Simulation summary

We ran PBE+D3(BJ) on ZnSiN2 (P3m1) and found that its calculated largest gap near E_F is 0.722 eV and its calculated gap between the highest occupied and lowest unoccupied levels is 0.722 eV.
When Y3Au3Sb4 (I-43d) is calculated with WC, the calculated largest gap near E_F is 0.629 eV and the calculated gap between the highest occupied and lowest unoccupied levels is 0.629 eV.
We ran DFT-PBE on nitrogen substituting for oxygen (N_O) (2-fold site) in gold(III) oxide (Au2O3) (Fdd2) (8.33% N doping) and found that its calculated largest gap near E_F is 0.872 eV and its calculated gap between the highest occupied and lowest unoccupied levels is 0.872 eV.
When P substituting for Se (site 1 of 2) in Ga4TeSe2S (P3m1) (1 in 8) is calculated with PBEsol+D3(BJ) (remark: doubtful), the calculated largest gap near E_F is 0.387 eV.
We ran revTPSS on H4MnO2Cl2 (C2/m) (remark: not the ground state) and found that its calculated largest gap near E_F is 2.167 eV and its calculated gap between the highest occupied and lowest unoccupied levels is 2.167 eV.
Measurements on undoped SnS1.25Se0.75 (alloy, P-3m1) find an optical gap of 1.71 eV (300 K, piezoreflectance). We ran hybrid DFT (HSE06) on a neutral selenium-on-sulfur antisite (Se_S) (site 1 of 3) in ordered SnS1.25Se0.75 (R3m) (24-atom supercell) and found that its calculated largest gap near E_F is 1.370 eV and its calculated gap between the highest occupied and lowest unoccupied levels is 1.370 eV.
We ran DFT-PBEsol on nitrogen substituting for sulfur (N_S) (5-fold site) in a sheet of ordered Sb2S1.5Te1.5 (1/6 substitution) and found that its calculated largest gap near E_F is 0.432 eV and its calculated gap between the highest occupied and lowest unoccupied levels is 0.000 eV.
When vanadium substituting for titanium in Ba3HfTi2O9 (Pmm2) (1/4 substitution) is calculated with hybrid DFT (HSE06) (remark: doubtful), the calculated largest gap near E_F is 2.644 eV.